DFT results

- Ba$_2$BiTaO$_6$ (space group P4/mmm): r2SCAN+rVV10 enthalpy of formation -2.7 eV per atom
- Co$_2$Ni$_2$Si$_7$Ge (space group Fmm2): LDA N(E) within ~0.4 eV of E$_F$ 0.219 states/eV per atom
- Sn3GeO4 (space group Cm): PBEsol (remark: doubtful: it includes the strain energy of another functional's geometry) enthalpy of formation -1.1 eV per atom
- ScGa$_2$AlO$_6$ (space group Cm), biaxially strained by +1.5% in the (001) plane: LDA calculated energy gap 3.3 eV
- Sc$_2$InN$_3$ (space group P$\bar{3}$m1): HSEsol calculated smallest direct gap 3.342 eV
- Hf$_5$CN$_4$ (space group R$\bar{3}$m), biaxially strained by +1% in the (0001) plane: PET-OMAD-S (machine-learned potential) energy relative to the unstrained structure 3.333 meV atom⁻¹, average in-plane normal stress (+ tensile, − compressive) 4.519 GPa
- HgCdSSe (space group Pmm2): revPBE V/N 29 A^3/atom
- Cd$_2$HgF$_6$ (space group P$\bar{3}$m1), biaxially strained by +3% in the (0001) plane: MACE-MPA-0 (machine-learned potential) energy relative to the unstrained structure 4.734 meV atom⁻¹, average in-plane normal stress (+ tensile, − compressive) 1.707 GPa
- bcc elemental thallium: MACE-MPA-0 (machine-learned potential) V/N 32 A^3/atom; vs observed: volume 29.25 Å³/atom (diffraction)
- InGa$_2$Al$_3$As$_6$ (space group Cm): GFN1-xTB (tight binding) V/N 23 A^3/atom
- Y$_2$ScInN$_4$ (space group R3m): PBEsol enthalpy of formation -1.4 eV per atom
- WReS$_4$, ultrathin sheet: PBE workfunction 4.3 eV
- Ta4Co7Cu (space group C2/m): PBEsol calculated energy gap 0.0 eV
- Ca$_2$BiTaO$_6$ (space group I4/m), using the Pb$_2$BiTaO$_6$ cell parameters: HSE06@PBE calculated energy gap 3.8 eV
- W$_3$MoS$_7$Se (space group P3m1), biaxially strained by +1% in the (0001) plane: PBE+D3(BJ) softest optical mode frequency at q = 0 (negative if unstable) 19.21 cm⁻¹
- ScBi$_2$FeO$_6$ (space group R3), biaxially strained by +0.5% in the (0001) plane: PET-OMat-S (machine-learned potential) V/N 14 A^3/atom
- GeSi2N4 (space group Pm), +1.5% uniaxial strain along [010]: PBE unit-cell edge length a 7.762 Å, b-axis lattice constant 3.029 Å, cell parameter along the c axis 7.794 Å, mass per unit volume 3.855 g cm⁻³, mean NN distance 1.760 Å, shortest bond length from Ge to its first coordination sphere 1.829 Å
- Hf$_2$ZrSiO$_8$ (space group Cm): PBE mass per unit volume 6.417 g cm⁻³, mean NN distance 1.895 Å, unit-cell edge length a 15.77 Å, b-axis lattice constant 3.213 Å, cell parameter along the c axis 6.173 Å, β (conventional cell) 91.41 deg
- 6H-SiC (space group P63mc), started as P63mc (form 1): PET-MAD-S 1.6 (machine-learned potential) V/N 10 A^3/atom; vs observed: volume 10.36 Å³/atom (6-layer polytype, diffraction)
- BiVC$_2$ (space group P6$_3$mc), biaxially strained by +2.4% in the (0001) plane: PBE+D3(BJ) softest optical mode frequency at q = 0 (negative if unstable) -25.98 cm⁻¹
- TiAlO3 (space group R32): SevenNet-0 (machine-learned potential) V/N 10 A^3/atom
- Mo$_2$Ru$_2$CN$_3$ (space group P3m1): PBE V/N 10 A^3/atom
- Al$_2$SeS (space group P$\bar{6}$m2), biaxially strained by -2.4% in the (0001) plane: PBE+D3(BJ) softest optical mode frequency at q = 0 (negative if unstable) 24.28 cm⁻¹, ε$_∞$ (isotropic average) 6.646
- La$_2$Cr$_2$Fe$_{15}$ (space group R$\bar{3}$m): PBE net spin moment 1.4 Bohr magnetons per atom
- LuAlO$_3$ (lutetium orthoaluminate) (space group R3c), biaxially strained by -0.8% in the (0001) plane: rSCAN calculated energy gap 6.1 eV
- vacancy-ordered double perovskite Cs2SnBr6 (space group Fm-3m): LDA (remark: without LO-TO splitting) highest optical phonon frequency at Γ 214 cm⁻¹; vs observed: highest zone-centre phonon 222 cm⁻¹ (298 K, nu3 (t1u) mode)
- SnGeSe2 (space group Pmc21), +2% uniaxial strain along [100]: HSE06@PBE calculated smallest direct gap 1.083 eV
- V$_2$Ir$_3$Cu$_3$ (space group P$\bar{4}$m2), external pressure of 15 GPa: PW91 N(E) within ~0.2 eV of E$_F$ 0.954 states/eV per atom
- FePtAuNi (space group Pmmm): SevenNet-0 (machine-learned potential) (remark: not the ground state) V/N 14 A^3/atom
- Ta$_2$SiGe (space group Pmmm): PBEsol softest optical mode frequency at q = 0 (negative if unstable) -88.90 cm⁻¹
- TaC (tantalum(IV) carbide) (space group R$\bar{3}$m): RPBE N(E) within ~0.2 eV of E$_F$ 0.404 states/eV per atom, ⟨v$_F$⟩ 2.862 10⁵ m/s
- orthorhombic perovskite NaCoF$_3$: PBE+U highest spin magnetic moment among all atomic sites 2.770 Bohr magnetons; vs observed: ordered moment 3.4 μB (for Co, 4.2 K)